DFT results

Compound, Symmetry, Case, Method, Remark, Result, experiment
Li4ZnAs2, R-3m, -, DFT-PBEsol, -, C13 9.41 GPa; C33 87.47 GPa; C44 2.77 GPa; Poisson's ratio from the Hill-averaged bulk and shear moduli 0.319, -
scandium arsenate, "Cmmm, orthorhombic", -, DFT-r2SCAN, -, "mass density 4.798 g cm⁻³; mean nearest-neighbour distance 1.869 Å; unit cell dimension a 6.388 Å; lattice parameter b 6.740 Å; unit-cell parameter c 2.956 Å; ⟨d_NN⟩ (As site, 6-fold coordination) 1.867 Å", -
HfGa2ZnN4, "I-42m, tetragonal", -, DFT-r2SCAN, -, lowest optical phonon frequency at Γ (imaginary shown as negative) 162.0 cm-1; average electronic part of the relative permittivity 5.964; directionally averaged long-wavelength refractive index 2.442; linear birefringence (e-ray index minus o-ray index) 0.054, -
silica, "I-42d, tetragonal", -, PET-MAD-S 1.6 (machine-learned potential), -, energy relative to the C2221 phase -3.22 meV atom⁻¹, -
Zn3Cd2S2Se3, "Imm2, orthorhombic", -, DFT-PBEsol, -, volume per atom 23.2 Å3/atom, -
zinc tungstate, "C2/c, monoclinic", -, vdW-DF-cx, -, E_f -2.17 eV atom⁻¹, "ZnWO4 (P2/c): formation enthalpy -1231 kJ/mol (298 K, Kubaschewski's thermochemical tables)"
TlMoOCl4, "C2, monoclinic", +1.5% biaxial strain parallel to (100), DFT-HSE06, -, largest on-site spin moment 0.863 Bohr magnetons, -
CuBiSeO, "P4/nmm, tetragonal", at 3 GPa, M05-2X, -, calculated E_g (direct) 4.539 eV, -
SnSi3Ge4, Pm, -, GFN1-xTB (tight binding), -, volume per atom 24.2 Å3/atom, -
Ga3Al3P4Bi2, "Pmm2, orthorhombic", -, DFT-PBEsol, -, bulk modulus K 68 GPa, -
AuLa2, "R-3m, rhombohedral", -, revTPSS, doubtful: it includes the strain energy of another functional's geometry, E_f -0.28 eV atom⁻¹, -
GaAuTe2, "I-42d, tetragonal", -, DFT (LDA), without LO-TO splitting, highest phonon wavenumber at q = 0 (without LO–TO splitting) 207 cm-1, -
GaCo3Mg2, "R-3m, rhombohedral", -, LDA (VWN), -, density of states within about 0.2 eV of the Fermi energy 1.023 states/eV per atom; spin polarization near the Fermi level -55.53 %; largest on-site spin moment 1.208 Bohr magnetons, -
Ga2Ni3W, "P4/mmm, tetragonal", -, AM05, -, volume per atom 12.1 Å3/atom, -
Mo2YLaN6, "Amm2, orthorhombic", -2.25% biaxial strain parallel to (010), DFT-r2SCAN, -, volume per atom 14.0 Å3/atom, -
copper(I) dicyanamide, "Cmcm, orthorhombic", -, optB88-vdW, -, lowest optical phonon frequency at Γ (imaginary shown as negative) 16.62 cm-1, -